First-principles data

## Nb2CoCuSn2 (P3m1, #156)
DFT-PBE results
atomic volume: 17.5 Å³ per atom

## GeSi2O6 (C222, #21), biaxial ε_∥ = -0.5%, (001) plane
HSE06@PBE results
computed minimum direct band gap: 6.615 eV

## Ba2TiTaO6 (P4/mmm), +1.12% shear strain between [100] and [001]
DFT-PBE results
remark: without LO-TO splitting
highest optical phonon frequency at Γ: 584 cm⁻¹

## half-Heusler MnPtSn (F-43m)
MACE-MPA-0 (machine-learned potential) results
atomic volume: 20.5 Å³ per atom
experiment: volume 20.48 Å³/atom (diffraction)

## Sn2Pt2S7Se (P3m1, #156), -2.25% (0001) biaxial strain, out-of-plane dimension fixed
PET-OMAD-S+D3(BJ) (machine-learned potential) results
remark: doubtful: it relaxed to a cell whose proportions differ from the given one's by over 8%
energy difference ΔE with respect to the unstrained lattice: 14.15 meV/atom
⟨σ_∥⟩ (tension positive): -5.676 GPa

## Mn3SnC (R-3m, #166)
DFT-PBE results
magnetic moment per atom: 0.00 μB per atom
experiment: Mn3SnC (cubic antiperovskite, Pm-3m): saturation moment per atom 0.234 μB (powder, 5 K, SQUID magnetization)

## Y2PF3 (Cmmm), at 2 GPa
DFT-PBEsol results
electron effective mass m*: 0.89 mₑ

## ZrTiSe4 (I-4m2), +3% uniaxial strain along [100]
DFT-PBEsol results
remark: doubtful
D(E) averaged from about 0.2 eV below to about 0.2 eV above E_F: 0.223 states/eV per atom

## In2Ge2O7 (Fd-3m), +1% biaxial strain in the (110) plane, other dimensions held
DFT (r2SCAN) results
mean nearest-neighbour (NN) spacing: 1.955 angstrom
minimum first-shell distance around In: 2.120 angstrom
maximum distance from In to its first-shell neighbors: 2.125 angstrom

## Cs2LiGaI6 (P4/mmm, #123)
DFT-PBEsol results
lattice parameter a: 5.753 angstrom
unit cell dimension c: 11.56 angstrom
ρ: 4.789 g/cc
mean nearest-neighbour (NN) spacing: 3.025 angstrom

## RuIr3Ni2Si3 (P3m1, #156)
DFT-PBEsol results
ΔH_f: -0.20 eV/atom

## W3TaGeSi7 (Cm, #8)
optB88-vdW results
remark: doubtful: it includes the strain energy of another functional's geometry
ΔH_f: -0.12 eV/atom

## NaAgO (I4/mmm, #139), initial structure: I4/mmm
WC results
atomic volume: 17.1 Å³ per atom
experiment: volume 17.43 Å³/atom (diffraction)

## CdZnF4 (Cmmm, #65)
DFT-PBEsol results
computed electronic band gap: 2.82 eV

## HfTi3C3N (R3m), -1.5% biaxial strain in the (0001) plane, other dimensions held
DFT-PBEsol results
mean nearest-neighbour (NN) spacing: 2.139 angstrom
minimum first-shell distance around Hf: 2.190 angstrom
maximum distance from Hf to its first-shell neighbors: 2.219 angstrom

## Ge2In2STe4 (Cm, #8)
DFT (r2SCAN) results
remark: doubtful: the result may have an error that comes from the set-up or the analysis
mean first-shell distance at the In site: 2.949 angstrom

## SnGeSe2, two-dimensional (2D) nanosheet, strained +2% along both in-plane axes
PET-OMAD-S (machine-learned potential) results
remark: without LO-TO splitting
highest optical phonon frequency at Γ: 220 cm⁻¹

## La3Ni2B2N3 (I4/mmm, #139), biaxial ε_∥ = +1.2%, (001) plane
DFT (LDA) results
atomic volume: 13.7 Å³ per atom
experiment: unstrained La3Ni2B2N3 (I4/mmm): volume 14.30 Å³/atom (diffraction)

## W2SeTe3 (C2/m, #12)
MACE-MPA-0 (machine-learned potential) results
remark: doubtful: it includes the strain energy of another functional's geometry
relative energy taking the Imm2 atomic ordering with 36% unlike-species pairs as zero: -3.330 meV/atom

## NbCu2 (P6_422, #181), at 4.5 GPa
DFT-PBE results
relative change in volume ΔV/V_0: -2.380 %

## Sn2S3Se, sheet
DFT (r2SCAN) results
harmonic mean of the directional hole effective masses: 0.359 mₑ

## AgCrMn3O8 (C2/m, #12)
DFT-PBE results
harmonic mean of the directional hole effective masses: 2.377 mₑ
highest spin moment of any atom: 2.921 μ_B

## ScGe2SbTe5 (P3m1, #156), biaxial ε_∥ = +0.5%, (0001) plane
rev-vdW-DF2 results
atomic volume: 29.3 Å³ per atom

## HfTa2Mo3C6 (Pm), +3.6% shear strain between [001] and [010]
DFT-PBE results
D(E) averaged from about 0.4 eV below to about 0.4 eV above E_F: 0.390 states/eV per atom